[mBEEF] RbLi2F3 (Immm) (remark: doubtful): harmonic mean of the directional hole effective masses = 2.385 m0
[GGA-PBEsol] orthorhombic B1 S3 Sc4 (Cmmm): wavenumber of the lowest-lying optical phonon at the Brillouin zone centre (negative if imaginary) = 158.8 1/cm, electron-phonon coupling constant λ = 0.225, electronic mean free path at T = 300 K = 11.27 nm
[SG4] MgCdTe2 (P-4m2), +1.2% biaxial strain in the (001) plane: cell volume per atom = 33.9 Å3/atom
[WC] orthorhombic OsB2 (Pmmn), biaxially strained by +2% in the (001) plane, cell otherwise fixed: D(E) averaged from about 0.2 eV below to about 0.2 eV above EF = 0.210 states/eV per atom
[GGA-PBEsol] tetragonal Ge1 O8 Zr3 (I-42m): cell volume per atom = 10.9 Å3/atom [experimental value: volume = 10.91 Å³/atom (diffraction)]
[r²SCAN] orthorhombic B2 Mn3 Pd1 (Fmm2): wavenumber of the lowest-lying optical phonon at the Brillouin zone centre (negative if imaginary) = -190.2 1/cm
[GGA-PBEsol] Hf2Nb2N3 (I4/mmm): wavenumber of the lowest-lying optical phonon at the Brillouin zone centre (negative if imaginary) = 135.3 1/cm, phonon-limited in-plane resistivity ρab at 300 K = 22.80 μΩ cm, phonon-limited resistivity along the c axis at 300 K = 21.66 μΩ cm, electron-phonon coupling constant λ = 0.511, electronic mean free path at T = 300 K = 5.627 nm
[r²SCAN] Be2SSe (I-42d), at 12 GPa: volumetric strain = -10.46 %